First-principles data

| crystal | space group | case | method | result | experiment |
|---|---|---|---|---|---|
| Li2InAlSe4 | I-42m | - | DFT-HSE06 | calculated largest E$_g$ near the Fermi energy 2.568 eV; calculated HOMO-LUMO energy gap ΔE$_{HL}$ 2.568 eV | - |
| MgS$_2$O$_7$ | P$\bar{1}$, triclinic | tellurium substitutional on sulfur (4-fold site), 1/8 substitution | HISS | calculated largest E$_g$ near the Fermi energy 6.449 eV; calculated HOMO-LUMO energy gap ΔE$_{HL}$ 6.449 eV | - |
| CuAlSTe | I2$_1$2$_1$2$_1$, orthorhombic | nitrogen substitutional on sulfur, 1/8 substitution | DFT-r2SCAN | calculated largest E$_g$ near the Fermi energy 1.134 eV; calculated HOMO-LUMO energy gap ΔE$_{HL}$ 0.000 eV | - |
| rubidium sodium thorium oxide (Rb$_2$Na$_2$ThO$_4$) | C2/m, monoclinic | neutral oxygen vacancy (3-fold site), 27-atom simulation cell | DFT-r2SCAN | calculated largest E$_g$ near the Fermi energy 1.687 eV; calculated HOMO-LUMO energy gap ΔE$_{HL}$ 0.364 eV | - |
| CaGa2As2O7 | R32 | neutral As vacancy, 36-atom cell | DFT-PBEsol | calculated largest E$_g$ near the Fermi energy 3.545 eV; calculated HOMO-LUMO energy gap ΔE$_{HL}$ 0.074 eV | - |
| Mg2ZnSb2 | P3m1 | - | TASK | calculated largest E$_g$ near the Fermi energy 0.883 eV; calculated HOMO-LUMO energy gap ΔE$_{HL}$ 0.883 eV | - |
| francium scandium selenide (FrScSe$_2$) | P6$_3$/mmc, hexagonal | - | DFT-HSE06 | calculated largest E$_g$ near the Fermi energy 2.281 eV; calculated HOMO-LUMO energy gap ΔE$_{HL}$ 2.281 eV | - |
| scandium gallium aluminum nitride (ScGa$_5$Al$_2$N$_8$) | Cm, monoclinic | silicon substitutional on gallium (site 5 of 5), 1/10 substitution | DFT-HSE06 | calculated largest E$_g$ near the Fermi energy 3.440 eV; calculated HOMO-LUMO energy gap ΔE$_{HL}$ 0.000 eV | - |
| magnesium lead sulfide (Mg$_3$Pb$_5$S$_8$) | Amm2, orthorhombic | - | DFT-PBEsol | calculated largest E$_g$ near the Fermi energy 0.824 eV; calculated HOMO-LUMO energy gap ΔE$_{HL}$ 0.824 eV | - |
| wolframite-type ScTaO4 | P2/c | Hf substituting for Ta, 1 in 4 | DD-r2SCANH | calculated largest E$_g$ near the Fermi energy 5.263 eV; calculated HOMO-LUMO energy gap ΔE$_{HL}$ 0.000 eV; M$_{tot}$ per cell 1 μB; maximum site-projected spin moment 0.267 μB | - |
| orthorhombic SrHfO$_3$ | Pnma, orthorhombic | sulfur substitutional on oxygen (site 1 of 2), 1/24 substitution | DFT-HSE06 | calculated largest E$_g$ near the Fermi energy 5.144 eV; calculated HOMO-LUMO energy gap ΔE$_{HL}$ 5.144 eV | SrHfO3 (Pnma): band gap 6.1 eV (film, spectroscopic ellipsometry) |
| indium gallium aluminum arsenide (In$_3$Ga$_2$AlAs$_6$) | C2, monoclinic | - | DFT-HSE06 | calculated largest E$_g$ near the Fermi energy 0.906 eV; calculated HOMO-LUMO energy gap ΔE$_{HL}$ 0.906 eV | - |
| CsCuBr3 | I4/mmm | neutral Br vacancy (site 1 of 2), 30-atom cell | HISS | calculated largest E$_g$ near the Fermi energy 1.359 eV; maximum site-projected spin moment 0.611 μB | undoped CsCuBr3 (orthorhombic, face-sharing octahedral dimers, C2221): band gap 1.8 eV (powder, 300 K, diffuse reflectance UV-Vis) |
| hafnium platinum aluminum antimonide (Hf$_2$Pt$_2$AlSb) | Fdd2, orthorhombic | - | DFT-HSE06 | calculated largest E$_g$ near the Fermi energy 1.349 eV; calculated HOMO-LUMO energy gap ΔE$_{HL}$ 1.349 eV | - |
| lithium calcium lead chloride (Li$_2$CaPbCl$_6$) | R3, rhombohedral | neutral lead antisite on the lithium site (site 2 of 2), 30-atom simulation cell | DD-PBE0 | calculated largest E$_g$ near the Fermi energy 2.647 eV; calculated HOMO-LUMO energy gap ΔE$_{HL}$ 2.498 eV; M$_{tot}$ per cell 1 μB; maximum site-projected spin moment 0.265 μB | - |
| WMoS$_2$Se$_2$ | P3m1, trigonal | arsenic substitutional on selenium (next to 3 Mo), 1/8 substitution | rev-vdW-DF2 | calculated largest E$_g$ near the Fermi energy 0.671 eV; calculated HOMO-LUMO energy gap ΔE$_{HL}$ 0.000 eV | WMoS2Se2 (alloy, P63/mmc): optical gap 1.74 eV (nanostructure, UV-Vis absorbance) |
| rubidium iron selenide (RbFeSe$_2$) | C2/c, monoclinic | - | r2SCAN+rVV10 | calculated largest E$_g$ near the Fermi energy 1.135 eV; calculated HOMO-LUMO energy gap ΔE$_{HL}$ 1.135 eV | - |
| Ge3Si | C2 | neutral Si-on-Ge antisite (site 5 of 5), 24-atom cell | DD-RSH-CAM | calculated largest E$_g$ near the Fermi energy 0.956 eV; calculated HOMO-LUMO energy gap ΔE$_{HL}$ 0.956 eV | - |
| TiSi2-type RuAl$_2$ | - | beryllium substitutional on aluminum, 1/32 substitution | DFT-HSE06 | calculated largest E$_g$ near the Fermi energy 0.476 eV; calculated HOMO-LUMO energy gap ΔE$_{HL}$ 0.000 eV | undoped RuAl2 (Fddd): band gap 0.3 eV (polycrystal, 95% dense, Arrhenius fit of resistivity above 500 K) |
| barium indium oxide (BaIn$_2$O$_4$) | Fd$\bar{3}$m, cubic | - | RS-DDH | calculated largest E$_g$ near the Fermi energy 3.646 eV; calculated HOMO-LUMO energy gap ΔE$_{HL}$ 3.646 eV | BaIn2O4 (monoclinic, P21/c): band gap 2.8 eV (powder, diffuse reflectance) |
| SiS$_2$ | C2, monoclinic | aluminum substitutional on silicon (site 1 of 2), 1/16 substitution | DFT-HSE06 | calculated largest E$_g$ near the Fermi energy 3.490 eV; calculated HOMO-LUMO energy gap ΔE$_{HL}$ 0.000 eV | - |
| indium gallium aluminum arsenide (In$_2$GaAl$_3$As$_6$) | P1, triclinic | thallium substitutional on gallium, 1/4 substitution | GW (G0W0 from r2SCAN) | calculated largest E$_g$ near the Fermi energy 1.403 eV; calculated HOMO-LUMO energy gap ΔE$_{HL}$ 1.403 eV | - |
| LiF$_2$H | R$\bar{3}$m, rhombohedral | neutral hydrogen vacancy, 32-atom simulation cell | DFT-HSE06 | calculated largest E$_g$ near the Fermi energy 6.516 eV; calculated HOMO-LUMO energy gap ΔE$_{HL}$ 4.065 eV; M$_{tot}$ per cell 1 μB; maximum site-projected spin moment 0.459 μB | - |
| ordered CdS$_{0.375}$Se$_{0.625}$ | P3m1, trigonal | neutral sulfur vacancy (site 3 of 3), 48-atom simulation cell | DFT-HSE06 | calculated largest E$_g$ near the Fermi energy 1.614 eV; calculated HOMO-LUMO energy gap ΔE$_{HL}$ 1.614 eV | - |
| beryllium zinc telluride (BeZn$_4$Te$_5$) | R3m, rhombohedral | lithium substitutional on zinc (site 3 of 4), 1/16 substitution | DFT-HSE06 | calculated largest E$_g$ near the Fermi energy 2.478 eV; calculated HOMO-LUMO energy gap ΔE$_{HL}$ 0.000 eV | - |
| Cs$_2$LiCoC$_6$N$_6$ | Fm$\bar{3}$m, cubic | neutral cesium vacancy, 32-atom simulation cell | DFT-PBEsol | calculated largest E$_g$ near the Fermi energy 4.166 eV; calculated HOMO-LUMO energy gap ΔE$_{HL}$ 0.000 eV | - |
| strontium chromium fluoride (SrCrF$_4$) | I4/mcm, tetragonal | - | revTPSS | calculated largest E$_g$ near the Fermi energy 2.151 eV; calculated HOMO-LUMO energy gap ΔE$_{HL}$ 2.151 eV | - |
| BaTiO3 | Amm2 | - | B3LYP | calculated largest E$_g$ near the Fermi energy 4.395 eV; calculated HOMO-LUMO energy gap ΔE$_{HL}$ 4.395 eV | BaTiO3 (perovskite, P4mm): band gap 3.3 eV (approximate) |
| ordered Cd$_{0.25}$Hg$_{0.75}$Te | I$\bar{4}$2m, tetragonal | neutral mercury vacancy (site 1 of 2), 32-atom simulation cell | DFT-HSE06 | calculated largest E$_g$ near the Fermi energy 0.469 eV; calculated HOMO-LUMO energy gap ΔE$_{HL}$ 0.000 eV | - |
| cadmium mercury zinc sulfide (CdHg$_3$Zn$_2$S$_6$) | P3m1, trigonal | gold substitutional on zinc (site 2 of 2), 1/6 substitution | DFT-HSE06 | calculated largest E$_g$ near the Fermi energy 1.045 eV; calculated HOMO-LUMO energy gap ΔE$_{HL}$ 0.000 eV | - |
| KTaO3 | Pm-3m | Bi substituting for Ta, 1 in 8 | DFT-HSE06 | calculated largest E$_g$ near the Fermi energy 2.347 eV; calculated HOMO-LUMO energy gap ΔE$_{HL}$ 2.347 eV | KTaO3 (Pm-3m): band gap 3.6 eV (n-type) |
| SnGe$_3$SeTe$_3$ | Cm, monoclinic | - | DFT-HSE06 | calculated largest E$_g$ near the Fermi energy 0.442 eV; calculated HOMO-LUMO energy gap ΔE$_{HL}$ 0.442 eV | - |